Measurements on unstrained Zr2N2S (P63/mmc) find a volume of 14.47 Å³/atom (diffraction). When Zr2N2S in P6_3/mmc, No. 194 (+3% uniaxial deformation along [1-100]) is calculated with r2SCAN, the cell volume per atom is 14.7 Å³ per atom.